LaVO3 (lanthanum vanadium trioxide) (space group Imma) by PBEsol+DMFT => calculated band gap 0.00 eV; vs experiment: LaVO3 (Pnma): band gap 1.1 eV (optical spectroscopy)
C2H3AgClN (space group P2_1/m) by DFT (LDA) => calculated minimum direct band gap 3.188 eV
Cs2F5Rh (space group P4/mmm) by DFT-PBEsol => total magnetic moment per atom 0.02 Bohr magnetons per atom
Al2CaO6Sn (space group P-3m1) by rev-vdW-DF2 (remark: without LO-TO splitting) => ω_max(Γ) 921 cm⁻¹
In2SSe (space group P2/m) by DFT-PBEsol => calculated band gap 0.46 eV
Cs4CuRbSb2 (space group R-3m), +1% uniaxial strain along [1-100] by GLLB-SC (remark: doubtful) => hole conductivity effective mass (directional harmonic mean) 1.205 mₑ
CrMoN4W2 (space group P-62m) by hybrid DFT (HSE06) (remark: doubtful) => calculated band gap 0.00 eV
Ru2CuNiAl4 (space group P4mm) by DFT-PBEsol => minimum optical phonon frequency ω_min at the Γ point (imaginary modes negative) 104.4 cm⁻¹